Calculated properties

compound	space group	system	theory	remark	result	observed
TiCoPtAl	No. 216	+2.4% uniaxial strain along [001]	DFT (PBEsol)	-	density of states within about 0.2 eV of the Fermi energy 0.757 states/eV per atom; average electron speed at the Fermi level 2.463 10⁵ m/s; spin polarization P close to the Fermi level -0.12 %; largest atomic spin magnetic moment 1.118 μ_B; spin-orbit-induced magnetic anisotropy energy (positive for an easy axis) -0.053 meV/atom; uniaxial magnetocrystalline anisotropy constant Ku (positive for easy axis) -0.625 MJ/m³	-
WMoSe4	Cmm2	-	PET-MAD-S 1.6 (machine-learned potential)	doubtful: it includes the strain energy of another functional's geometry	E_form -0.68 eV atom⁻¹	-
ScSnIO6	No. 149	-	r2SCAN meta-GGA	-	ρ 5.785 g/cc; unit-cell parameter a 5.352 Å; c-axis length 4.473 Å; Sn-site bond length averaged over the 6 nearest neighbours 2.103 Å	-
Hf4MnPd3	No. 123	-	HSE06 hybrid DFT	-	density of states within about 0.2 eV of the Fermi energy 0.530 states/eV per atom; GH 48.99 GPa; modulus of elasticity (Hill average) 133.3 GPa; C11 207.2 GPa; C12 127.7 GPa; C13 129.3 GPa	-
Bi3Se3O	P63/m	-	r2SCAN meta-GGA	-	unit-cell parameter a 8.692 Å; c-axis length 6.108 Å; ρ 7.312 g/cc; average nearest-neighbor distance 2.508 Å	-
SrNiSn3	No. 107	-	HSEsol	-	density of states within about 0.2 eV of the Fermi energy 0.270 states/eV per atom	-
Hf3AlN2	No. 71	-	DFT (PBEsol)	-	lowest Γ-point phonon frequency excluding acoustic modes (imaginary reported as negative) -88.67 1/cm	-
NiIr7	I4/mmm	-	HSE06 hybrid DFT	-	density of states within about 0.2 eV of the Fermi energy 0.757 states/eV per atom	-
TaFe2Al	No. 123	on the lattice of VFe2Al	r2SCAN meta-GGA	without LO-TO splitting	ω_max(Γ) 455 1/cm	-
Hg3Mg3SSe5	No. 156	-	HSE06 hybrid DFT	-	computed lowest direct band-gap energy E_dir 0.840 eV	-
LaSO	No. 64	-	B3PW91	-	computed energy band gap 2.96 eV	band gap = 2.56 eV (powder, diffuse reflectance)
Mg3GaSn4	No. 47	-	r2SCAN meta-GGA	-	mean atomic volume 23.2 Å³/atom	-
Cd3Zn3Se5Te	No. 156	+1.6% biaxial strain in the (0001) plane, other dimensions held	DFT (PBEsol)	-	strain energy per atom 4.264 meV/atom; mean biaxial stress (tension positive) 1.825 GPa	-
Cd2Mn2SSe3	No. 1	+1.2% uniaxial strain along [001]	HSE06 hybrid DFT	-	hole conductivity effective mass (directional harmonic mean) 0.647 mₑ; largest atomic spin magnetic moment 4.489 μ_B	-
Y3ScGa4	No. 229	-	r2SCAN meta-GGA	-	E_form -0.64 eV atom⁻¹	-
Rb2CdGeSe4	No. 5	-	optB88-vdW	doubtful: it includes the strain energy of another functional's geometry	relative energy taking the I-4 atomic ordering with 100% unlike-species pairs as zero 43.27 meV/atom	-